Calculated properties

rock-salt LaSb [Fm-3m] was studied in PET-OMAD-S (machine-learned potential), where its volume per atom equals 34.1 Å³ per atom. In the lab, LaSb (Fm-3m) shows a volume of 33.93 Å³/atom (diffraction).
Within EAM (force field), NiCo$_{7}$Fe$_{8}$ [P4/mmm, No. 123] is found to have a volume per atom of 11.4 Å³ per atom.
TiTa2Nb2Ru5 [P4/mmm] (+3% biaxial strain in the (001) plane) was studied in PBE, where its volume per atom equals 16.0 Å³ per atom.
Within SevenNet-l3i5 (machine-learned potential), chalcopyrite CdSiAs2 [I-42d] is found to have a volume per atom of 24.8 Å³ per atom.
Within PBEsol, Al$_{3}$ScO$_{6}$ [R3, No. 146] (uniaxial strain ε = +2.4% along [0001]) is found to have a volume per atom of 9.4 Å³ per atom.
Within vdW-DF-cx, LiLaPbP2 [Pmmm] is found to have a volume per atom of 21.8 Å³ per atom.
VNbTa [Imma, No. 74] was studied in PET-OMat-S (machine-learned potential), where its volume per atom equals 17.0 Å³ per atom.
Within PET-MAD-S 1.6 (machine-learned potential), Ti2TaW3Al10 [P4mm] is found to have a volume per atom of 15.4 Å³ per atom.
InBP$_{2}$ [R3m, No. 160] was studied in r2SCAN, where its volume per atom equals 18.3 Å³ per atom.
Al$_{2}$GaP$_{3}$ [Cm, No. 8] (uniaxial strain ε = +1.5% along [001]) was studied in PBE, where its volume per atom equals 21.1 Å³ per atom.
Within PBE, Sc4GaB2N7 [Cm] is found to have a volume per atom of 11.7 Å³ per atom.
Zn$_{3}$CuO$_{4}$ [C2/m, No. 12] (-1.5% isotropic strain within the (001) plane) was studied in LDA, where its volume per atom equals 9.3 Å³ per atom.